{"compound": "Ga2B2P3Sb", "space_group": "No. 160", "method": "TASK", "electron band mass [m_0]": 0.22}
{"compound": "C4H4O2", "space_group": "P21", "system": "at 1 GPa", "method": "SOGGA11", "calculated smallest valence-to-conduction band gap at the same k-point [eV]": 3.708}
{"compound": "Ni2AuCuIn8", "space_group": "No. 89", "system": "applied [001]–[110] shear of +1.5%", "method": "DFT-LDA", "calculated band gap [eV]": 0.0}
{"compound": "C6H6N2O4S", "space_group": "Cc", "system": "at 3 GPa", "experimental value": "C6H6N2O4S (Cc) at ambient pressure: volume = 10.65 Å³/atom (291 K, diffraction)", "method": "rVV10", "V/N [A^3/atom]": 9}
{"compound": "SrAu3Ga2", "space_group": "P6/mmm", "method": "AM05", "density of states within about 0.2 eV of the Fermi energy [states/eV per atom]": 0.447}
{"compound": "ScICl", "space_group": "No. 1", "system": "(001)-plane biaxial strain: -0.75%", "method": "r2SCAN+D3(BJ)", "elastic strain energy [meV atom⁻¹]": 0.995, "mean in-plane stress (negative in compression) [GPa]": -0.583}
{"compound": "MgSi2O5", "space_group": "No. 63", "method": "DFT (r2SCAN)", "V/N [A^3/atom]": 9}
{"compound": "Co3Si", "space_group": "No. 221", "system": "magnetic moments reversed on every other (111) plane", "method": "MS1", "V/N [A^3/atom]": 11}
{"compound": "LaZn2GaAl", "space_group": "No. 44", "system": "(001)-plane biaxial strain: -0.5%", "method": "rev-vdW-DF2", "density of states within about 0.2 eV of the Fermi energy [states/eV per atom]": 0.293}
{"compound": "Co2PtNi", "space_group": "No. 51", "system": "2 GPa", "method": "DFT (r2SCAN)", "density of states within about 0.2 eV of the Fermi energy [states/eV per atom]": 0.790, "spin polarisation near the Fermi level [%]": -61.80, "largest on-site spin moment [Bohr magnetons]": 1.964}
{"compound": "Mg6Rh2Pt", "space_group": "No. 164", "method": "PET-OMAD-S (machine-learned potential)", "lowest zone-center optical phonon frequency (negative if imaginary) [cm-1]": 63.36}
{"compound": "Ag2CuRu2", "space_group": "No. 139", "method": "DFT (PBEsol)", "V/N [A^3/atom]": 14}
{"compound": "SrCaS2O8", "space_group": "No. 148", "system": "-1.6% [0001] uniaxial strain", "method": "DFT (PBEsol)", "electron band mass [m_0]": 0.49}
{"compound": "Hf3Fe", "space_group": "No. 63", "method": "MACE-MPA-0 (machine-learned potential)", "formation energy per atom [eV/atom]": -0.2}
{"compound": "rock-salt GaN", "system": "under biaxial strain of +1.5% in the (110) plane, other dimensions fixed", "experimental value": "unstrained GaN (hexagonal, P63mc): band gap = 3.44 eV (298 K)", "method": "DFT (r2SCAN)", "calculated smallest valence-to-conduction band gap at the same k-point [eV]": 2.910}
{"compound": "Na2AlGaTe4", "space_group": "No. 7", "method": "DFT (PBEsol)", "formation energy per atom [eV/atom]": -0.6}